Simulation summary

Formula  Space group  Functional  Mean atomic volume [A^3/atom]  experiment
Pt₆SnTe  I4mm, tetragonal  DFT (r2SCAN)  17.6  -
Hf₂TiO₆  C2/m, monoclinic  DFT (r2SCAN)  13.1  -
pseudowollastonite-type BaGeO₃  C2/c, monoclinic  DFT (r2SCAN)  18.3  -
Th₂Tc₂FeCoSi₄  Ibam, orthorhombic  DFT (r2SCAN)  16.9  -
Tc₂Pt₇  C2/m, monoclinic  DFT (r2SCAN)  15.0  -
CaV₂O₆  C2/m, monoclinic  r2SCAN+rVV10  13.4  -
MgPd3Te4  P-3m1  DFT (r2SCAN)  22.7  -
Ti₂W₂AlC₃  P-6m2, hexagonal  DFT (r2SCAN)  11.7  -
CuSb₂Te  P-3m1, trigonal  r2SCAN+D4  27.3  -
Zr6In2C  Fm-3m  DFT (r2SCAN)  20.7  -
B1 CeN  -  DFT (r2SCAN)  16.4  volume = 15.73 Å³/atom (diffraction)
BiAs₃O₆  Pc, monoclinic  DFT (r2SCAN)  16.2  -
CuZnSc₂GaO₆  R3m, rhombohedral  DFT (r2SCAN)  11.8  -
W3MoSe2S6  P63/mmc  r2SCAN+rVV10  18.8  -
AgAuInGaO₄  P2₁/m, monoclinic  hybrid DFT (HSE06)  13.4  -
K₂SnO₃  Pnma, orthorhombic  DFT (r2SCAN)  17.4  volume = 17.66 Å³/atom (diffraction)